First-principles data

1. ordered LiTaSe$_{0.5}$Te$_{1.5}$ (space group #156): hybrid DFT (HSE06) calculated minimum direct energy gap 1.128 eV, harmonic mean of the directional hole effective masses 0.676 m0
2. ZnPbSTe (space group #119): r2SCAN+rVV10 (remark: doubtful: the gap is so narrow that the bands may be crossed or inverted) calculated minimum direct energy gap 1.123 eV
3. cubic strontium titanium trioxide (space group #221), under biaxial strain of -1.2% in the (111) plane: evGW@r2SCAN calculated minimum direct energy gap 4.598 eV; vs expt.: unstrained SrTiO3 (perovskite, Pm-3m): smallest direct gap 3.75 eV (ellipsometry)
4. Au₂S₄SnZn (space group P4̄2c): hybrid DFT (HSE06) calculated minimum direct energy gap 0.444 eV
5. Rh$_5$Ta$_4$P$_5$ (space group #82), at p = 4 GPa: PBE0 calculated minimum direct energy gap 2.549 eV
6. beta-stannous selenide, +3% (001) biaxial strain, out-of-plane dimension fixed: M06-SX calculated minimum direct energy gap 1.105 eV; vs expt.: unstrained SnSe (Pnma): smallest direct gap 1.3 eV
7. xenon (space group #194), at p = 3 GPa: HSEsol calculated minimum direct energy gap 7.386 eV, harmonic mean of the directional hole effective masses 0.964 m0; vs expt.: Xe (Fm-3m) at ambient pressure: optical gap 8.36 eV (n=1 exciton in VUV absorption)
8. Sn2SeTe (space group Cm), +0.5% uniaxial strain along [100]: DFT (LDA) calculated minimum direct energy gap 0.612 eV
9. SnSi$_4$O$_9$ (space group #5), at p = 1.5 GPa: r2SCAN+rVV10 calculated minimum direct energy gap 3.664 eV
10. Sn$_4$Mg$_3$GeO$_8$ (space group #6): hybrid DFT (HSE06) calculated minimum direct energy gap 1.489 eV
11. NbBi$_3$O$_7$ (space group #20), under biaxial strain of +1.6% in the (010) plane: mBJ calculated minimum direct energy gap 2.615 eV
12. KHF2 (space group P63/mmc), on the lattice of TlHF2: DFT (r2SCAN) calculated minimum direct energy gap 7.045 eV